Relaxed structures from a DFT study of Rh on Cu's site in Cu2O (Pn-3m)

They can include metastable forms and reference structures, such as a clean host or a free molecule. Learned potentials proposed many of the starting structures, and made any amorphous part.

A periodic cell (Cu35O18Rh, charge -2), relaxed in HSE06:
54
Lattice="0 -4.2466 -8.4931 -8.4931 0 4.2466 -4.2466 8.4931 0" pbc="T T T"
O -3.18 1.047 -7.425
Cu -4.237 2.26 -6.47
Cu -6.207 4.234 -6.503
Cu -4.254 -2.137 -6.393
Cu -2.157 -0.025 -6.384
O -1.122 -1.094 -5.326
O -5.279 -1.042 -5.348
O -9.513 3.217 -5.313
O -5.274 3.208 -5.23
Cu -6.361 -2.122 -4.316
Cu -8.502 0.007 -4.269
Cu -4.246 0.025 -4.262
Cu -8.447 4.239 -4.252
Rh -8.488 -4.244 -4.247
Cu -2.148 -2.132 -4.226
Cu -6.352 2.139 -4.231
Cu -10.761 2.297 -4.247
Cu -4.207 4.269 -4.199
O -7.425 1.052 -3.216
O -3.217 1.109 -3.186
O -7.425 5.294 -3.156
O -7.285 -3.07 -3.07
Cu -6.373 -0.007 -2.154
Cu -8.539 -2.148 -2.138
Cu -4.242 -2.121 -2.123
Cu -2.137 0.056 -2.124
Cu -8.474 2.091 -2.134
Cu -4.261 2.154 -2.11
Cu -10.592 4.189 -2.123
Cu -6.36 4.254 -2.092
Cu -4.193 6.39 -2.118
O -5.438 7.317 -1.181
O -5.305 -1.042 -1.089
O -9.517 3.134 -1.057
O -5.311 3.193 -1.029
Cu -8.528 -0.027 -0.054
Cu -4.285 0.013 0.01
Cu -1.967 1.948 -0.004
Cu -10.614 2.121 0
Cu -6.385 2.107 -0.015
Cu -8.489 4.225 0.013
Cu -4.231 4.24 0.019
Cu -10.584 6.381 -0.024
Cu -6.368 6.376 0.067
O -7.463 1.033 0.982
O -3.218 1.037 1.067
O -11.611 5.337 1.069
O -7.457 5.299 1.095
Cu -10.576 4.272 2.132
Cu -6.37 4.25 2.12
Cu -8.48 6.39 2.144
Cu -6.515 0.015 2.246
Cu -8.495 1.987 2.22
O -9.551 3.202 3.173

A periodic cell (Cu35O18Rh, charge +2, net moment 2 μB), relaxed in HSE06 with forces of up to 0.24 eV/Å left:
54
Lattice="0 -4.2466 -8.4931 -8.4931 0 4.2466 -4.2466 8.4931 0" pbc="T T T"
O -3.239 1.1 -7.492
Cu -4.258 2.238 -6.481
Cu -6.263 4.237 -6.492
Cu -4.208 -2.156 -6.445
Cu -2.177 0.044 -6.42
O -5.257 -1.082 -5.383
O -1.113 -1.03 -5.367
O -5.263 3.242 -5.328
O -9.56 3.253 -5.247
Cu -6.308 -2.094 -4.268
Cu -4.23 -0.004 -4.303
Cu -6.333 2.178 -4.271
Rh -8.49 -4.246 -4.246
Cu -2.115 -2.074 -4.241
Cu -8.438 0.009 -4.23
Cu -10.709 2.243 -4.244
Cu -8.471 4.302 -4.197
Cu -4.194 4.255 -4.222
O -7.358 -3.119 -3.152
O -7.4 1.12 -3.209
O -3.206 1.067 -3.213
O -7.37 5.34 -3.155
Cu -6.389 0.003 -2.156
Cu -2.157 -0.024 -2.159
Cu -8.466 -2.077 -2.114
Cu -4.244 -2.124 -2.124
Cu -8.46 2.138 -2.107
Cu -4.272 2.109 -2.142
Cu -6.344 4.244 -2.091
Cu -10.578 4.271 -2.09
Cu -4.267 6.326 -2.134
O -5.363 -1.093 -1.094
O -5.374 7.369 -1.096
O -5.332 3.128 -1.039
O -9.529 3.18 -1.036
Cu -4.259 -0.055 -0.054
Cu -8.538 -0.007 -0.027
Cu -2.022 2.006 -0.006
Cu -10.614 2.124 -0.001
Cu -6.399 2.07 0.022
Cu -4.294 4.24 -0.019
Cu -10.619 6.323 -0.008
Cu -6.424 6.342 0.018
Cu -8.504 4.25 0.053
O -3.17 0.994 0.996
O -7.469 1.006 1.079
O -11.62 5.278 1.119
O -7.474 5.327 1.132
Cu -6.366 4.246 2.121
Cu -6.468 0.01 2.243
Cu -8.473 2.011 2.232
Cu -10.555 4.205 2.171
Cu -8.522 6.403 2.194
O -9.492 3.149 3.243

A periodic cell (Cu35O18Rh, net moment 2 μB), relaxed in HSE06 with forces of up to 0.15 eV/Å left:
54
Lattice="0 -4.2466 -8.4931 -8.4931 0 4.2466 -4.2466 8.4931 0" pbc="T T T"
O -3.218 1.097 -7.454
Cu -4.221 -2.154 -6.431
Cu -6.365 0 -6.37
Cu -2.161 0.014 -6.419
Cu -4.242 2.242 -6.441
Cu -6.286 4.252 -6.444
O -5.265 -1.074 -5.377
O -1.103 -1.08 -5.394
O -9.546 3.241 -5.263
O -5.254 3.259 -5.286
Cu -6.303 -2.111 -4.269
Cu -2.117 -2.111 -4.264
Cu -8.459 -0.001 -4.261
Cu -4.251 0.018 -4.3
Cu -6.328 2.176 -4.263
Cu -10.698 2.233 -4.238
Cu -8.459 4.279 -4.211
Cu -4.199 4.288 -4.188
O -7.395 1.087 -3.236
O -3.249 1.117 -3.219
O -7.381 5.331 -3.159
O -7.284 -3.145 -3.115
Cu -8.477 -2.134 -2.157
Cu -6.381 -0.004 -2.159
Cu -2.21 0.017 -2.181
Cu -4.243 -2.123 -2.125
Cu -8.443 2.106 -2.13
Cu -4.291 2.144 -2.117
Cu -10.523 4.231 -2.068
Cu -6.352 4.251 -2.089
Cu -4.255 6.381 -2.094
O -5.35 -1.084 -1.091
O -5.447 7.391 -1.137
O -9.484 3.133 -1.027
O -5.339 3.163 -1.01
Cu -8.534 -0.041 -0.062
Cu -4.275 -0.032 -0.039
Cu -2.035 2.015 -0.011
Cu -10.614 2.125 0
Cu -6.406 2.071 0.014
Cu -4.274 4.251 0.013
Cu -10.615 6.356 0.013
Cu -6.427 6.358 0.02
Cu -8.48 4.231 0.053
O -7.481 0.989 1.037
O -3.186 1.006 1.012
O -11.629 5.326 1.143
O -7.464 5.322 1.129
Cu -6.448 -0.005 2.193
Cu -8.49 2.008 2.191
Cu -10.571 4.233 2.17
Cu -8.509 6.401 2.182
O -9.513 3.152 3.206
Rh -8.49 0.002 4.243

A periodic cell (Cu35O18Rh, charge +1, net moment 3 μB), relaxed in HSE06 with forces of up to 0.12 eV/Å left:
54
Lattice="0 -4.2466 -8.4931 -8.4931 0 4.2466 -4.2466 8.4931 0" pbc="T T T"
O -3.225 1.1 -7.467
Cu -4.236 -2.152 -6.429
Cu -2.172 0.028 -6.411
Cu -4.255 2.2 -6.416
Cu -6.316 4.25 -6.438
O -5.287 -1.086 -5.363
O -1.106 -1.048 -5.372
O -9.542 3.238 -5.257
O -5.273 3.25 -5.304
Cu -6.333 -2.126 -4.265
Cu -4.253 0.002 -4.295
Cu -6.336 2.17 -4.259
Cu -2.114 -2.088 -4.248
Cu -8.455 -0.001 -4.248
Cu -10.669 2.209 -4.237
Cu -8.46 4.288 -4.203
Cu -4.203 4.268 -4.208
O -7.403 1.091 -3.219
O -3.227 1.089 -3.22
O -7.375 5.339 -3.153
O -7.349 -3.155 -3.126
Cu -6.388 -0.007 -2.155
Cu -2.183 0.008 -2.165
Cu -8.486 -2.111 -2.128
Cu -8.451 2.115 -2.117
Cu -4.277 2.131 -2.134
Cu -10.549 4.239 -2.084
Cu -6.342 4.252 -2.093
Cu -8.489 6.369 -2.124
Cu -4.247 6.359 -2.12
O -5.354 -1.094 -1.095
O -5.385 7.402 -1.122
O -9.501 3.158 -1.032
O -5.327 3.154 -1.031
Cu -8.528 -0.02 -0.042
Cu -4.272 -0.04 -0.045
Cu -2.065 2.04 -0.011
Cu -10.611 2.124 -0.003
Cu -6.395 2.077 0.009
Cu -8.478 4.246 0.044
Cu -4.277 4.248 -0.001
Cu -10.619 6.336 -0.002
Cu -6.4 6.374 0.018
O -3.193 1.012 1.009
O -7.46 0.999 1.054
O -11.627 5.297 1.123
O -7.448 5.335 1.115
Cu -6.367 4.248 2.122
Cu -6.417 0 2.189
Cu -8.479 2.049 2.167
Cu -10.561 4.221 2.162
Cu -8.499 6.401 2.181
O -9.509 3.149 3.218
Rh -8.49 0.001 4.245

A periodic cell (Cu35O18Rh, charge +1, net moment 1 μB), relaxed in HSE06 with forces of up to 0.23 eV/Å left:
54
Lattice="0 -4.2466 -8.4931 -8.4931 0 4.2466 -4.2466 8.4931 0" pbc="T T T"
O -3.224 1.104 -7.472
Cu -4.248 2.243 -6.465
Cu -6.28 4.246 -6.469
Cu -4.228 -2.156 -6.43
Cu -2.164 0.032 -6.418
O -5.281 -1.086 -5.369
O -1.103 -1.05 -5.375
O -9.556 3.238 -5.259
O -5.266 3.248 -5.318
Cu -2.115 -2.099 -4.26
Cu -4.257 0.009 -4.305
Cu -6.335 2.174 -4.27
Rh -8.49 -4.247 -4.247
Cu -6.319 -2.107 -4.247
Cu -8.462 0.01 -4.247
Cu -10.711 2.25 -4.235
Cu -8.464 4.286 -4.208
Cu -4.204 4.27 -4.212
O -7.398 1.098 -3.221
O -3.236 1.094 -3.228
O -7.38 5.334 -3.16
O -7.32 -3.148 -3.11
Cu -6.381 0.002 -2.153
Cu -2.199 -0.005 -2.192
Cu -8.468 -2.104 -2.129
Cu -8.452 2.118 -2.12
Cu -4.277 2.129 -2.13
Cu -6.35 4.244 -2.096
Cu -10.532 4.253 -2.058
Cu -8.489 6.369 -2.124
Cu -4.265 6.351 -2.12
O -5.35 -1.088 -1.089
O -5.413 7.396 -1.138
O -5.332 3.147 -1.028
O -9.494 3.154 -1.023
Cu -8.528 -0.021 -0.038
Cu -4.268 -0.039 -0.041
Cu -2.023 1.998 -0.014
Cu -10.611 2.124 -0.003
Cu -6.397 2.073 0.021
Cu -4.271 4.237 -0.003
Cu -10.617 6.348 0.011
Cu -6.414 6.356 -0.001
Cu -8.475 4.239 0.055
O -3.178 1.01 1.01
O -7.467 1.001 1.069
O -11.63 5.299 1.126
O -7.453 5.335 1.121
Cu -6.367 4.248 2.122
Cu -6.453 0.004 2.221
Cu -8.485 2.005 2.216
Cu -10.569 4.217 2.169
Cu -8.505 6.405 2.182
O -9.51 3.144 3.223

A periodic cell (Cu35O18Rh, charge +2, net moment 2 μB), relaxed in DD-RSH-CAM with forces of up to 0.12 eV/Å left:
54
Lattice="0 -4.2466 -8.4931 -8.4931 0 4.2466 -4.2466 8.4931 0" pbc="T T T"
Rh -4.354 4.245 -8.428
O -3.214 1.089 -7.483
Cu -4.224 2.278 -6.532
Cu -6.195 4.272 -6.542
Cu -4.241 -2.164 -6.394
Cu -2.15 0.041 -6.417
Cu -6.39 -0.017 -6.331
O -5.31 -1.102 -5.336
O -1.127 -1.025 -5.334
O -9.548 3.224 -5.295
O -5.233 3.254 -5.341
Cu -2.125 -2.111 -4.255
Cu -4.263 0.015 -4.293
Cu -10.682 2.205 -4.276
Cu -6.327 2.205 -4.275
Cu -8.46 4.265 -4.25
Cu -6.33 -2.139 -4.222
Cu -8.481 0.053 -4.219
Cu -4.182 4.285 -4.212
O -3.2 1.069 -3.199
O -7.403 1.152 -3.215
O -7.403 5.319 -3.178
O -7.355 -3.087 -3.073
Cu -4.254 -2.089 -2.203
Cu -2.198 -0.065 -2.163
Cu -6.397 0.042 -2.151
Cu -8.478 -2.056 -2.072
Cu -4.252 2.112 -2.131
Cu -8.478 2.153 -2.128
Cu -6.342 4.221 -2.126
Cu -4.241 6.349 -2.125
Cu -10.576 4.29 -2.043
O -5.451 7.306 -1.15
O -5.341 -1.081 -1.142
O -5.303 3.131 -1.054
O -9.53 3.171 -1.031
Cu -8.517 -0.018 -0.005
Cu -4.302 -0.027 -0.025
Cu -1.991 1.957 -0.006
Cu -10.613 2.141 0.019
Cu -6.385 2.079 -0.001
Cu -4.242 4.212 -0.026
Cu -6.449 6.326 0.013
Cu -10.598 6.373 0.002
Cu -8.509 4.238 0.054
O -3.187 1.026 1.028
O -7.462 1.038 1.078
O -11.601 5.312 1.124
O -7.453 5.288 1.128
Cu -6.397 -0.01 2.142
Cu -10.554 4.221 2.171
Cu -8.512 6.373 2.162
Cu -8.462 1.964 2.292
O -9.499 3.14 3.246

A periodic cell (Cu35O18Rh, charge +1, net moment 1 μB), relaxed in DD-RSH-CAM:
54
Lattice="0 -4.2466 -8.4931 -8.4931 0 4.2466 -4.2466 8.4931 0" pbc="T T T"
O -3.226 1.076 -7.46
Cu -4.229 2.257 -6.499
Cu -6.257 4.275 -6.489
Cu -4.232 -2.159 -6.405
Cu -6.365 0 -6.371
Cu -2.171 0.01 -6.401
O -5.277 -1.073 -5.371
O -1.092 -1.065 -5.379
O -5.253 3.253 -5.352
O -9.531 3.237 -5.282
Cu -2.124 -2.101 -4.276
Cu -8.447 0.023 -4.252
Cu -4.248 0.013 -4.302
Cu -6.314 2.163 -4.284
Cu -6.298 -2.108 -4.247
Cu -10.639 2.177 -4.234
Cu -8.456 4.286 -4.221
Cu -4.201 4.276 -4.216
O -7.385 1.102 -3.217
O -3.244 1.109 -3.226
O -7.38 5.335 -3.168
O -7.303 -3.154 -3.112
Cu -6.368 0 -2.159
Cu -2.215 0.009 -2.18
Cu -8.467 -2.116 -2.141
Cu -4.242 -2.124 -2.125
Cu -8.443 2.114 -2.122
Cu -4.289 2.134 -2.127
Cu -10.517 4.238 -2.068
Cu -6.363 4.246 -2.09
Cu -4.266 6.365 -2.108
O -5.351 -1.089 -1.082
O -5.43 7.4 -1.135
O -9.488 3.138 -1.024
O -5.346 3.145 -1.032
Cu -8.532 -0.027 -0.032
Cu -4.276 -0.04 -0.028
Cu -10.613 2.124 -0.002
Cu -6.418 2.085 0.036
Cu -2.095 2.072 -0.015
Cu -4.285 4.225 0.004
Cu -10.608 6.349 0.026
Cu -6.434 6.354 -0.002
Cu -8.483 4.234 0.052
O -3.202 1.01 1.032
O -7.48 0.995 1.104
O -11.641 5.315 1.13
O -7.455 5.318 1.122
Cu -6.476 -0.026 2.241
Cu -8.504 1.995 2.248
Cu -10.562 4.239 2.153
Cu -8.502 6.405 2.156
O -9.508 3.173 3.212
Rh -8.489 0.006 4.239

A periodic cell (Cu35O18Rh), relaxed in DD-RSH-CAM:
54
Lattice="0 -4.2466 -8.4931 -8.4931 0 4.2466 -4.2466 8.4931 0" pbc="T T T"
O -3.231 1.108 -7.49
Cu -4.238 2.25 -6.48
Cu -6.248 4.247 -6.476
Cu -4.201 -2.153 -6.429
Cu -2.171 0.044 -6.428
O -5.25 -1.066 -5.384
O -1.129 -1.04 -5.372
O -9.581 3.244 -5.267
O -5.243 3.251 -5.325
Cu -2.132 -2.112 -4.265
Cu -4.234 0.016 -4.295
Cu -6.321 2.182 -4.283
Cu -10.726 2.253 -4.25
Rh -8.49 -4.246 -4.247
Cu -6.285 -2.071 -4.243
Cu -8.449 0.013 -4.237
Cu -8.48 4.28 -4.22
Cu -4.182 4.273 -4.219
O -7.386 1.117 -3.225
O -3.214 1.091 -3.204
O -7.393 5.314 -3.166
O -7.294 -3.069 -3.092
Cu -6.367 0.02 -2.154
Cu -2.19 -0.037 -2.177
Cu -8.458 -2.064 -2.108
Cu -4.243 -2.123 -2.125
Cu -8.459 2.129 -2.134
Cu -4.272 2.119 -2.116
Cu -6.365 4.227 -2.096
Cu -10.543 4.285 -2.072
Cu -4.276 6.313 -2.14
O -5.439 7.318 -1.156
O -5.339 -1.067 -1.084
O -5.346 3.13 -1.025
O -9.518 3.156 -1.046
Cu -8.55 -0.024 -0.03
Cu -4.251 -0.033 -0.03
Cu -2.007 1.995 0.001
Cu -10.613 2.124 -0.002
Cu -6.41 2.066 0.034
Cu -8.498 4.231 0.045
Cu -4.282 4.235 -0.012
Cu -6.448 6.319 -0.006
Cu -10.6 6.36 0.016
O -3.152 1.004 1.017
O -7.489 0.999 1.077
O -11.603 5.29 1.124
O -7.483 5.313 1.135
Cu -6.366 4.247 2.122
Cu -6.485 0.001 2.227
Cu -8.494 1.998 2.231
Cu -10.561 4.205 2.179
Cu -8.532 6.4 2.18
O -9.502 3.14 3.241

A periodic cell (Cu35O18Rh, charge -1, net moment 1 μB), relaxed in DD-RSH-CAM:
54
Lattice="0 -4.2466 -8.4931 -8.4931 0 4.2466 -4.2466 8.4931 0" pbc="T T T"
O -3.219 1.102 -7.468
Cu -4.242 2.244 -6.45
Cu -6.25 4.24 -6.471
Cu -4.236 -2.151 -6.412
Cu -6.366 0.001 -6.371
Cu -2.173 0.03 -6.415
O -5.268 -1.062 -5.364
O -1.131 -1.055 -5.366
O -9.546 3.222 -5.29
O -5.257 3.233 -5.274
Cu -6.316 -2.095 -4.262
Cu -2.141 -2.11 -4.25
Cu -4.238 0.02 -4.282
Cu -6.327 2.156 -4.255
Cu -8.457 -0.004 -4.248
Cu -10.726 2.271 -4.246
Cu -8.479 4.27 -4.23
Cu -4.177 4.27 -4.213
O -7.406 1.097 -3.213
O -3.204 1.091 -3.193
O -7.405 5.308 -3.163
O -7.295 -3.058 -3.074
Cu -6.366 0.001 -2.166
Cu -2.163 -0.01 -2.154
Cu -8.496 -2.093 -2.12
Cu -4.242 -2.123 -2.125
Cu -8.48 2.123 -2.145
Cu -4.252 2.124 -2.104
Cu -6.366 4.246 -2.084
Cu -10.569 4.258 -2.096
Cu -4.237 6.341 -2.129
O -5.438 7.306 -1.175
O -5.326 -1.061 -1.087
O -9.527 3.157 -1.057
O -5.326 3.149 -1.036
Cu -8.555 -0.022 -0.036
Cu -4.254 -0.022 -0.019
Cu -2.007 1.976 -0.003
Cu -10.612 2.124 -0.002
Cu -6.405 2.092 0.006
Cu -8.493 4.228 0.032
Cu -4.276 4.251 -0.001
Cu -6.416 6.342 0.013
Cu -10.591 6.358 0.001
O -7.475 1.016 1.025
O -3.187 1.026 1.041
O -11.601 5.304 1.117
O -7.465 5.31 1.115
Cu -6.483 0.008 2.222
Cu -8.49 2.005 2.201
Cu -10.559 4.218 2.166
Cu -8.498 6.399 2.163
O -9.515 3.146 3.219
Rh -8.49 0.001 4.245

A periodic cell (Cu35O18Rh, charge -2), relaxed in DD-RSH-CAM:
54
Lattice="0 -4.2466 -8.4931 -8.4931 0 4.2466 -4.2466 8.4931 0" pbc="T T T"
O -3.177 1.03 -7.416
Cu -4.236 2.244 -6.455
Cu -6.22 4.235 -6.494
Cu -4.273 -2.136 -6.382
Cu -2.148 -0.04 -6.384
O -1.112 -1.097 -5.317
O -5.288 -1.037 -5.334
O -9.494 3.205 -5.322
O -5.279 3.198 -5.217
Cu -6.355 -2.115 -4.294
Cu -8.51 0.017 -4.269
Cu -4.247 0.032 -4.264
Cu -8.448 4.24 -4.258
Rh -8.487 -4.246 -4.247
Cu -2.144 -2.143 -4.231
Cu -6.356 2.132 -4.218
Cu -10.751 2.286 -4.247
Cu -4.207 4.264 -4.203
O -7.432 1.051 -3.204
O -3.211 1.102 -3.189
O -7.429 5.294 -3.158
O -7.29 -3.075 -3.07
Cu -6.375 -0.011 -2.151
Cu -8.526 -2.142 -2.127
Cu -4.242 -2.121 -2.123
Cu -2.144 0.042 -2.131
Cu -8.488 2.097 -2.139
Cu -4.246 2.148 -2.107
Cu -10.585 4.204 -2.117
Cu -6.358 4.258 -2.096
Cu -4.206 6.386 -2.126
O -5.434 7.323 -1.18
O -5.302 -1.044 -1.089
O -9.523 3.142 -1.056
O -5.304 3.195 -1.042
Cu -8.528 -0.021 -0.048
Cu -4.284 0.01 0.012
Cu -1.976 1.959 -0.002
Cu -10.614 2.122 0.001
Cu -6.38 2.113 -0.028
Cu -8.488 4.217 0.016
Cu -4.224 4.23 0.019
Cu -10.589 6.39 -0.02
Cu -6.374 6.367 0.045
O -7.456 1.044 0.969
O -3.239 1.048 1.075
O -11.621 5.341 1.063
O -7.448 5.291 1.081
Cu -10.585 4.287 2.132
Cu -6.369 4.25 2.12
Cu -8.461 6.389 2.132
Cu -6.504 0.014 2.238
Cu -8.497 2.003 2.205
O -9.555 3.219 3.164

A periodic cell (Cu35O18Rh, net moment 2 μB), relaxed in DD-RSH-CAM:
54
Lattice="0 -4.2466 -8.4931 -8.4931 0 4.2466 -4.2466 8.4931 0" pbc="T T T"
O -3.215 1.106 -7.458
Cu -4.242 -2.142 -6.409
Cu -6.365 0.001 -6.371
Cu -2.166 0.028 -6.402
Cu -4.239 2.238 -6.45
Cu -6.323 4.254 -6.421
O -5.276 -1.063 -5.357
O -1.103 -1.062 -5.372
O -9.527 3.213 -5.285
O -5.26 3.236 -5.304
Cu -6.306 -2.106 -4.255
Cu -2.131 -2.102 -4.261
Cu -8.455 -0.004 -4.258
Cu -4.251 0.025 -4.287
Cu -6.323 2.149 -4.268
Cu -10.658 2.208 -4.243
Cu -8.469 4.273 -4.223
Cu -4.192 4.268 -4.215
O -7.399 1.086 -3.218
O -3.229 1.107 -3.205
O -7.396 5.327 -3.164
O -7.308 -3.122 -3.104
Cu -6.364 -0.003 -2.162
Cu -2.193 0.009 -2.166
Cu -8.475 -2.106 -2.125
Cu -4.243 -2.123 -2.125
Cu -8.461 2.109 -2.136
Cu -4.272 2.14 -2.111
Cu -10.54 4.24 -2.084
Cu -6.368 4.251 -2.087
Cu -4.257 6.354 -2.125
O -5.336 -1.08 -1.086
O -5.424 7.37 -1.147
O -9.504 3.142 -1.043
O -5.333 3.163 -1.029
Cu -8.541 -0.021 -0.034
Cu -4.264 -0.025 -0.027
Cu -2.074 2.039 -0.007
Cu -10.613 2.125 0
Cu -6.41 2.099 0.019
Cu -8.481 4.223 0.039
Cu -4.277 4.253 0.01
Cu -10.602 6.349 0.011
Cu -6.424 6.354 0.005
O -3.205 1.034 1.035
O -7.473 1.011 1.054
O -11.629 5.309 1.122
O -7.454 5.311 1.109
Cu -6.41 -0.006 2.17
Cu -8.493 2.009 2.201
Cu -10.566 4.22 2.153
Cu -8.49 6.39 2.16
O -9.516 3.142 3.209
Rh -8.489 0 4.245

A periodic cell (Cu35O18Rh, charge +1, net moment 3 μB), relaxed in DD-RSH-CAM with forces of up to 0.12 eV/Å left:
54
Lattice="0 -4.2466 -8.4931 -8.4931 0 4.2466 -4.2466 8.4931 0" pbc="T T T"
Rh -4.348 4.259 -8.41
O -3.226 1.106 -7.456
Cu -4.244 2.274 -6.487
Cu -4.242 -2.148 -6.397
Cu -6.368 -0.011 -6.363
Cu -2.171 0.04 -6.394
Cu -6.331 4.278 -6.411
O -1.099 -1.042 -5.365
O -5.289 -1.08 -5.344
O -9.515 3.217 -5.287
O -5.276 3.25 -5.318
Cu -2.112 -2.107 -4.279
Cu -4.251 0.015 -4.291
Cu -6.326 2.145 -4.254
Cu -8.397 4.258 -4.306
Cu -6.326 -2.123 -4.241
Cu -8.45 -0.002 -4.247
Cu -10.644 2.198 -4.243
Cu -4.193 4.271 -4.203
O -7.394 1.077 -3.201
O -3.229 1.105 -3.221
O -7.383 5.301 -3.208
O -7.339 -3.138 -3.085
Cu -6.356 -0.018 -2.155
Cu -2.189 0.001 -2.183
Cu -8.479 6.344 -2.151
Cu -8.475 -2.092 -2.107
Cu -8.454 2.111 -2.132
Cu -4.266 2.13 -2.116
Cu -10.535 4.245 -2.08
Cu -6.358 4.242 -2.089
Cu -4.263 6.353 -2.119
O -5.318 -1.103 -1.099
O -5.434 7.364 -1.133
O -9.503 3.144 -1.049
O -5.325 3.149 -1.032
Cu -8.531 -0.009 -0.016
Cu -4.263 -0.024 -0.047
Cu -10.611 2.127 -0.008
Cu -6.402 2.099 0.03
Cu -2.1 2.075 -0.034
Cu -8.482 4.226 0.038
Cu -4.279 4.244 0.009
Cu -10.593 6.345 0.008
Cu -6.433 6.343 0.003
O -3.195 1.034 1.035
O -7.467 1.023 1.077
O -11.628 5.321 1.125
O -7.448 5.308 1.114
Cu -10.565 4.232 2.147
Cu -6.418 -0.004 2.185
Cu -8.493 2.031 2.204
Cu -8.484 6.39 2.155
O -9.516 3.165 3.208
